DFT results

Crystal; Space group; Case; Method; Remark; Result; expt.
Ga₂Se₂Te; I4₁md, tetragonal; -2% uniaxial strain along [001]; PBEsol; -; V/N 27.8 Å3/atom; unstrained Ga2Se2Te (I41md): volume = 28.26 Å³/atom (diffraction)
φ-AgIn₂; -; at 2 GPa; r2SCAN; -; "a 6.789 angstrom; c lattice constant 5.670 angstrom; crystallographic density D_x 8.577 g cm⁻³; ⟨d_NN⟩ 2.901 angstrom; min. In–1NN distance 2.934 angstrom; maximum first-shell In–neighbour separation r_max 2.973 angstrom"; AgIn2 (I4/mcm) at ambient pressure: a = 6.881, c = 5.62 Å (diffraction)
As₃CuGe₂; Cc, monoclinic; -; MACE-MPA-0 (machine-learned potential); -; V/N 22.5 Å3/atom; -
Hf₄NiZn; Cmmm, orthorhombic; on the lattice of Hf4PdZn; HISS; -; electronic density of states near the Fermi level (within about 0.2 eV) 0.308 states/eV per atom; -
Ga2Al2In3P7; Imm2; -; r2SCAN; -; V/N 22.5 Å3/atom; -
LaNiSi₂; R3̄m, rhombohedral; on the lattice of SrNiSi2; HISS; without LO-TO splitting; highest Γ-point phonon frequency 331 cm-1; -
AgSiSr₂; Amm2, orthorhombic; -; MACE-MPA-0 (machine-learned potential); doubtful: it relaxed to a cell whose proportions differ from the given one's by over 8%; "VRH shear modulus G 18.43 GPa; polycrystalline Young's modulus (Hill) 46.77 GPa; ν_VRH 0.269; aggregate compressional wave velocity V_P 3.719 km s⁻¹; S-wave velocity of the polycrystalline material 2.092 km s⁻¹; Θ_D (elastic) 221.4 K"; -
AlNi₂; I4/mmm, tetragonal; on the lattice of Pt2Al; r2SCAN; -; intrinsic resistivity at 300 K 16.2 uOhm cm; -
GaKSSe; R3m, rhombohedral; -; rVV10; without LO-TO splitting; highest Γ-point phonon frequency 291 cm-1; -
BaCaO₄Pd; P2/m, monoclinic; -; LDA; doubtful; static dielectric constant ε_0 13.1; -
Rb2MgI4; I4/mmm; -; LDA; -; V/N 41.2 Å3/atom; -
NbCoSi; F-43m; -; r2SCAN; -; direction-averaged hole mass m_h (harmonic mean) 0.554 m0; -
BHfNNb; R3m, rhombohedral; -; PBEsol; -; intrinsic resistivity at 300 K 26.7 uOhm cm; -
HfSiTi; Ima2, orthorhombic; -; BEEF-vdW; -; theoretical energy gap 0.00 eV; -
chalcopyrite copper gallium selenide; -; -; optB88-vdW; without LO-TO splitting; highest Γ-point phonon frequency 235 cm-1; highest zone-centre phonon = 257 cm⁻¹ (polarised infrared reflectivity)
MoN₂Zr; P312, trigonal; -; PET-OMat-S (machine-learned potential); without LO-TO splitting; highest Γ-point phonon frequency 518 cm-1; -
Na2ZnSiS2Se2; Fmm2; -; HSE06; -; theoretical energy gap 2.12 eV; -
Br₃CsCuFr₃; Amm2, orthorhombic; -; r2SCAN; -; V/N 51.5 Å3/atom; -
BiLi₂Te₄Y; P2/m, monoclinic; -; AM05; -; theoretical energy gap 1.30 eV; -
NbRh2Hg; I4/mmm; +2% biaxial strain in the (001) plane, other dimensions held; PBEsol; -; wavenumber of the lowest-lying optical phonon at the Brillouin zone centre (negative if imaginary) 77.94 cm-1; -
B₂Nb₄SeSn; P6̄m2, hexagonal; -; MACE-MPA-0 (machine-learned potential); -; "VRH shear modulus G 80.72 GPa; polycrystalline Young's modulus (Hill) 203.9 GPa; elastic stiffness c11 238.9 GPa; elastic stiffness c12 65.59 GPa; elastic stiffness c13 108.0 GPa; elastic stiffness c33 257.7 GPa"; -
AsTe; I4/mmm, tetragonal; -; r2SCAN; -; wavenumber of the lowest-lying optical phonon at the Brillouin zone centre (negative if imaginary) 61.87 cm-1; -
Mo₂P₃; P6̄m2, hexagonal; -; PBEsol; -; electronic density of states near the Fermi level (within about 0.2 eV) 0.236 states/eV per atom; -
Co₂SnZn; Fm3̄m, cubic; +0.8% biaxial strain in the (110) plane; PBEsol; -; wavenumber of the lowest-lying optical phonon at the Brillouin zone centre (negative if imaginary) 173.8 cm-1; -
BaPt₅; P6/mmm, hexagonal; -; r2SCAN+D3(BJ)-ATM; -; formation energy from the elements -0.56 eV per atom; -
Mg2Cd3SeTe4; R3m; +0.8% biaxial strain in the (10-10) plane; r2SCAN; -; theoretical energy gap 1.03 eV; -
AgAu₂Pd₂Sn; P4̄m2, tetragonal; -; HSE06; -; formation energy from the elements -0.05 eV per atom; -
AlBiSZn; R3m, rhombohedral; -; LDA; -; electronic density of states near the Fermi level (within about 0.2 eV) 0.091 states/eV per atom; -
CNbRuTa; P6̄m2, hexagonal; -; HSE06; -; V/N 13.6 Å3/atom; -
ordered Rb₀.₅K₁.₅N₂F; Cm, monoclinic; at 5 GPa; r2SCAN+SOC; -; electronic density of states near the Fermi level (within about 0.2 eV) 0.403 states/eV per atom; -
CdF₆Pb; R3̄, rhombohedral; -; LDA; -; theoretical energy gap 1.90 eV; -
Ta5NbN6; P-6; -; PBEsol; -; incompressibility 324 GPa; -